DFT results

Compound; Space group; System; Theory; Remark; Result; experiment
ZnHf₄C₂S; P6̄m2; -; MACE-MPA-0 (machine-learned potential); -; "shear modulus (Hill average) 86.02 GPa; Young's modulus (Hill average) 211.4 GPa; elastic constant C11 278.5 GPa; elastic constant C12 90.05 GPa; elastic constant C13 69.73 GPa; elastic constant C33 183.5 GPa"; -
Hg₂Cd₃MgTe₆; P3m1; -; HSE06; without LO-TO splitting; highest zone-center phonon 261 cm⁻¹; -
Pb5Si3; Cm; -; r²SCAN; -; calculated band gap 0.00 eV; -
GaInSSe₂; Cc; -; PBEsol; -; volume 30.0 Å³ per atom; -
AuAlS2; R-3m; -; DD-PBE0; -; calculated band gap 2.35 eV; -
ScCsTe₂; R3̄m; -; PBEsol; -; elastic Debye temperature 193.0 K; -
AlMn₂Mo; Fm3̄m; -4.5% biaxial (001) strain at constant perpendicular cell length; LAK; doubtful; "density of states within about 0.2 eV of the Fermi level 0.390 states/eV per atom; mean Fermi velocity 3.600 10⁵ m/s; spin polarisation near the Fermi level -11.18 %; largest spin moment on one atom 3.472 μB; energy relative to the unstrained cell 57.05 meV/atom; mean in-plane stress, positive in tension -14.68 GPa"; -
TaWCo6; P4/mmm; -; MACE-MPA-0 (machine-learned potential); -; bulk modulus 244 GPa; -
HfHgCl₆; R3̄; +4.5% [0001] uniaxial strain, lateral dimensions fixed; r²SCAN+D3(BJ)-ATM; without LO-TO splitting; highest zone-center phonon 334 cm⁻¹; -
GaZnRhMg; F4̄3m; -; PBEsol; -; volume 14.5 Å³ per atom; -
YLa₂Sc; I4̄m2; -; PET-MAD-S 1.6 (machine-learned potential); without LO-TO splitting; highest zone-center phonon 141 cm⁻¹; -
Pb3CdS2Se2; R3m; -1.5% uniaxial strain along [11-20]; HSE06; -; volume 26.1 Å³ per atom; -
CuMgRbSe₂; Cmme; -; rev-vdW-DF2; -; electron effective mass 0.34 electron masses; -
LuAl2Si2; P-3m1; -1.6% biaxial strain in the (0001) plane; PBEsol+D3; -; "density of states within about 0.2 eV of the Fermi level 0.303 states/eV per atom; energy relative to the unstrained cell 5.273 meV/atom; mean in-plane stress, positive in tension -2.700 GPa"; -
Sc₃GeTe₂; Immm; -; r²SCAN; without LO-TO splitting; highest zone-center phonon 245 cm⁻¹; -
Mg₂Cs₂PAs; P4mm; -; HSE06; doubtful: it includes the strain energy of another functional's geometry; formation energy -0.73 eV per atom; -
Bi₂La₂O₄SeS; Pm; -; PBEsol; -; "shear modulus (Hill average) 22.01 GPa; Young's modulus (Hill average) 60.50 GPa; highest zone-centre vibration of the computed cell 441.0 cm⁻¹; energy of mixing from LaBiO2Se and LaBiO2S in the P21/m structure 3.065 meV/atom; Poisson's ratio (Hill average) 0.374; longitudinal speed of sound in a polycrystal 3.908 km/s"; -
Mo₄RuNb; P3m1; -; PET-MAD-S 1.6 (machine-learned potential); -; "shear modulus (Hill average) 78.99 GPa; Young's modulus (Hill average) 206.1 GPa; elastic constant C11 277.2 GPa; elastic constant C12 123.0 GPa; elastic constant C13 130.8 GPa; elastic constant C33 256.9 GPa"; -
scheelite-type WSrO₄; -; uniaxial strain ε = -1.6% along [110]; r²SCAN; -; "energy relative to the unstrained cell 1.311 meV/atom; uniaxial stress, positive in tension -1.790 GPa"; -
GaAgTe₂; P4̄m2; -; MS2; -; calculated band gap 0.00 eV; GaAgTe2 (I-42d): band gap 1.32 eV
Fr2NbSeI4Cl; I4mm; -; r²SCAN; doubtful; hole mass (harmonic mean over directions) 0.865 m_e; -
Cs₂SeCl₄Br₂; I4/mmm; -; LDA; -; "mean electronic relative permittivity 3.717; long-wavelength refractive index (mean over directions) 1.928; birefringence (extraordinary less ordinary index) 0.106"; -
CuAgAu; I4mm; -; AM05; -; "density of states within about 0.2 eV of the Fermi level 0.272 states/eV per atom; mean Fermi velocity 11.34 10⁵ m/s; Drude plasma energy (mean over directions) 8.642 eV; Drude plasma energy (in the basal plane) 8.809 eV; Drude plasma energy (along c) 8.298 eV; resistivity times mean free path, ρλ (mean over directions) 8.235 10⁻¹⁶ Ω m²"; -
Pd₃Si₂; R3̄m; -1.2% (0001) biaxial strain; LDA; -; density of states within about 0.2 eV of the Fermi level 0.470 states/eV per atom; -
SnAgCsCl₆; P312; under +4.5% shear between [112̄0] and [11̄00]; GW (G0W0@HSE06); -; calculated smallest direct gap 4.893 eV; -
N2S3O; Cc; at 4 GPa; r²SCAN+D3(BJ); -; volume 15.3 Å³ per atom; -
Zn₄VTi; P4/mmm; -; MACE-MPA-0 (machine-learned potential); -; "shear modulus (Hill average) 44.69 GPa; Young's modulus (Hill average) 117.0 GPa; elastic constant C11 158.7 GPa; elastic constant C12 56.61 GPa; elastic constant C13 93.75 GPa; elastic constant C33 116.9 GPa"; -
VGeBi; I4mm; -; N12; without LO-TO splitting; highest zone-center phonon 252 cm⁻¹; -
GeSc₂Te₄; R3̄m; +1.5% (0001) biaxial strain; rVV10; -; calculated smallest direct gap 0.998 eV; -
TiSi; Fm3̄m; -; LDA; -; volume 15.6 Å³ per atom; -
VSi₂; Fddd; cell parameters taken from TiSi₂; PBEsol; -; calculated band gap 0.00 eV; unstrained VSi2 (P6222): band gap 0 eV (a metal, no gap)
K2SrOsO6; Fm-3m; -; DD-r²SCANH; -; calculated smallest direct gap 2.983 eV; -